DFT results

compound & symmetry & functional & volume [Å³ per atom] & observed \\
\hline
TiSiC2 & P3m1 & r2SCAN meta-GGA & 11.7 & - \\
AsP$_{5}$ & Cm & r2SCAN+D3(BJ) & 20.3 & - \\
ordered Ba$_{0.5}$Ca$_{0.5}$Au & P4/mmm & r2SCAN meta-GGA & 27.3 & - \\
CdCl2 & R-3m & rev-vdW-DF2 & 24.9 & volume = 24.94 Å³/atom (diffraction) \\
TaSrNO$_{2}$ & I4cm & MACE-MPA-0+D3(BJ) (machine-learned potential) & 13.3 & - \\
Ca8Pd5AuZn2 & Fmm2 & r2SCAN meta-GGA & 24.3 & - \\
Sn$_{2}$CuCo & P-3m1 & DFT (PBEsol) & 17.3 & - \\
CsCuF3 & I4/mcm & r2SCAN meta-GGA & 16.4 & - \\
Ta$_{2}$NbZrGe$_{2}$ & P4mm & r2SCAN meta-GGA & 17.9 & - \\
Ti$_{10}$B$_{3}$C$_{3}$Si$_{4}$ & P2/m & PET-MAD-S 1.6 (machine-learned potential) & 12.9 & - \\
Al$_{5}$AgCo$_{4}$ & P4/mmm & r2SCAN meta-GGA & 12.2 & - \\
Ag₂Nb₂Se₅S & No. 38 & r2SCAN meta-GGA & 20.7 & - \\